{"compound": "YFe3", "space_group": "R-3m", "method": "r²SCAN", "enthalpy of formation [eV atom⁻¹]": 0.01}
{"compound": "Na₂Ga₂GeS₆", "space_group": "Fdd2, no. 43", "method": "RPBE", "enthalpy of formation [eV atom⁻¹]": -0.80}
{"compound": "chalcopyrite ZnSnP₂", "method": "r2SCANh", "enthalpy of formation [eV atom⁻¹]": -0.29, "observed": "formation enthalpy -86.6 kJ/mol"}
{"compound": "Pd(IO3)2", "space_group": "Pbca", "method": "HSEsol", "enthalpy of formation [eV atom⁻¹]": -0.28}
{"compound": "diopside (CaMgSi2O6)", "space_group": "C2/c", "method": "PBEsol", "enthalpy of formation [eV atom⁻¹]": -3.01, "observed": "formation enthalpy -3203.2 kJ/mol, or -3.3199 eV/atom (diopside, 298 K)"}
{"compound": "α-NiS", "space_group": "P63/mmc", "method": "B3LYP", "enthalpy of formation [eV atom⁻¹]": -0.65, "observed": "formation enthalpy -92.8 kJ/mol (NiAs type, 298 K)"}
{"compound": "ZrSiS", "space_group": "P4/nmm, no. 129", "method": "revPBE+D3", "enthalpy of formation [eV atom⁻¹]": -1.44}
{"compound": "Th₃N₄ (thorium nitride)", "space_group": "R-3m, no. 166", "method": "r2SCAN+rVV10", "enthalpy of formation [eV atom⁻¹]": -1.90, "observed": "formation enthalpy -1315 kJ/mol (298.15 K, National Bureau of Standards evaluation of thermochemical measurements)"}
{"compound": "Ni₄B₃ (nickel boride)", "space_group": "Pnma, no. 62", "method": "rev-vdW-DF2", "enthalpy of formation [eV atom⁻¹]": -0.28, "observed": "formation enthalpy -179.1 kJ/mol (orthorhombic, 298 K)"}
{"compound": "rock-salt BaTe", "space_group": "Fm-3m", "method": "HSEsol", "enthalpy of formation [eV atom⁻¹]": -2.05, "observed": "formation enthalpy -266 kJ/mol (NaCl type (B1), 298 K)"}
{"compound": "CsTmCdTe₃ (cesium thulium cadmium telluride)", "space_group": "Cmcm, no. 63", "method": "optB88-vdW", "enthalpy of formation [eV atom⁻¹]": -1.11}
{"compound": "LiSrBO₃", "space_group": "P2₁/c, no. 14", "method": "RPBE", "enthalpy of formation [eV atom⁻¹]": -2.51}